Simulation summary

| Formula | Symmetry | Case | Theory | Remark | Average volume per atom [Å³ per atom] | lab value |
|---|---|---|---|---|---|---|
| Cd$_{3}$Mg$_{2}$Te$_{5}$ | I$\bar{4}$m2 | - | PET-OMAD-S (machine-learned potential) | - | 34 | - |
| Br$_{3}$CsPb | R$\bar{3}$c | - | ωB97X | - | 42 | Br3CsPb (Pnma): volume = 39.83 Å³/atom (diffraction) |
| CuGe$_{2}$La$_{2}$Pd | P$\bar{6}$m2 | at p = 1.5 GPa | MACE-MPA-0 (machine-learned potential) | - | 23 | - |
| NaSbTe$_{2}$ | R3m | - | r²SCAN+D4 | - | 32 | - |
| AlIn3P3Sb | Pm | -1.2% uniaxial strain along [100] | r²SCAN+SOC | - | 26 | - |
| BeHgMnTe$_{3}$ | Imm2 | - | HSE06 | not the ground state | 30 | - |
| MoNiTi$_{2}$ | P4/mmm | - | SCAN+rVV10 | - | 14 | - |
| D022 MoNi3 | I4/mmm | - | r2SCAN | - | 12 | MoNi3 (Pmmn): volume = 11.90 Å³/atom (diffraction) |
| Al$_{2}$AsGa$_{2}$Sb$_{3}$ | P3m1 | - | r2SCAN | - | 28 | - |
| LaNO$_{2}$Sc$_{2}$ | P$\bar{3}$m1 | - | BEEF-vdW | - | 13 | - |
| Au$_{3}$H$_{3}$La$_{3}$P$_{2}$Sb | R3 | - | rMS-RPBEl | - | 19 | - |
| Co$_{3}$GaSc$_{2}$ | R$\bar{3}$m | at p = 10 GPa | HSE06 | - | 13 | - |